Calculated properties

We ran rVV10 on WMo3Te8 [Imm2] (+1.5% strain along the [001] axis, no transverse cell relaxation) (remark: doubtful) and found that its CBM effective mass is 0.59 m0. We ran r2SCAN+rVV10 on KLaZr2O6 [P4/mmm] (remark: doubtful: it includes the strain energy of another functional's geometry) and found that its E_form is -3.6 eV atom⁻¹. When Cd3HgS2Se2 [Pmm2] is calculated with mBJ+SOC, the CBM effective mass is 0.18 m0. We ran DFT-PBE on Pb3ZrTi2O9 [P4mm] and found that its direction-averaged hole mass m_h (harmonic mean) is 0.486 m0. We ran DFT-PBEsol on MgCdZn2Se4 [Cm] and found that its CBM effective mass is 0.11 m0. We ran DFT-PBEsol on MgGeO2 [P4/nmm] (remark: doubtful) and found that its direction-averaged hole mass m_h (harmonic mean) is 1.293 m0. In the lab, ZnSiP2 (I-42d) shows a formation enthalpy of -123.9 kJ/mol. We ran revPBE on ZnSiP2 [Ama2] and found that its E_form is -0.2 eV atom⁻¹. We ran AM05 on WSiC2 [P6_3mc] and found that its lowest zone-center optical phonon frequency (negative if imaginary) is 57.28 1/cm. When CsCuCl3 [P6_3/mmc] is calculated with DFT-PBEsol, the net magnetization is 0.2 μ_B/atom. In experiments on ZnAl2O4 (Fd-3m), the shear modulus is 95.1 GPa (gahnite, Voigt-Reuss-Hill average, Brillouin scattering), the Young's modulus is 242 GPa (spinel, ceramic, fully dense), the C11 is 295 GPa (spinel, single crystal, 298 K, Brillouin scattering), the C12 is 163 GPa (spinel, single crystal, 298 K, Brillouin scattering) and the C44 is 139 GPa (spinel, single crystal, 298 K, Brillouin scattering). When ZnAl2O4 spinel is calculated with CHGNet 0.3.0 (machine-learned potential), the polycrystalline shear modulus in the Voigt-Reuss-Hill approximation is 68.64 GPa, the VRH-averaged elastic modulus E is 183.1 GPa, the elastic tensor component C11 is 239.5 GPa, the elastic tensor component C12 is 155.5 GPa, the elastic tensor component C44 is 95.39 GPa and the Poisson's ratio (Hill) is 0.334. When Ge3Si2C [Cm] (+4.5% shear strain between [001] and [010]) is calculated with AM05 (remark: doubtful: the cells may differ in a second way, such as a distortion that only some of them made, so their differences needn't come from the stated change), the DOS within ~0.4 eV of E_F is 0.096 states/eV per atom. When MgTe [F-43m] is calculated with DFT-PBEsol, the polycrystalline shear modulus in the Voigt-Reuss-Hill approximation is 11.63 GPa, the VRH-averaged elastic modulus E is 31.52 GPa and the total energy per atom referenced to the wurtzite (B4) structure is 1.76 meV per atom. We ran LAK on ScBiFe2O6 [R3] (AFM, alternating (0001) planes) (remark: doubtful: it includes the strain energy of another functional's geometry) and found that its relative energy vs. the run started from ferromagnetic order is -1086 meV per Fe atom. When Mg2Cd3ZnTe6 [C222] (-0.5% [100] uniaxial strain) is calculated with DFT (r2SCAN), the CBM effective mass is 0.14 m0. When InGaP2 [P3m1] is calculated with DFT-PBE, the E_form is -0.3 eV atom⁻¹. When CuAl0.5Ga0.5O2 (alloy, R-3m) is measured, the band gap is 2.84 eV (optical absorption). We ran hybrid DFT (HSE06) on Cu2GaAlO4 [P2/m] and found that its theoretical VBM–CBM gap is 2.8 eV.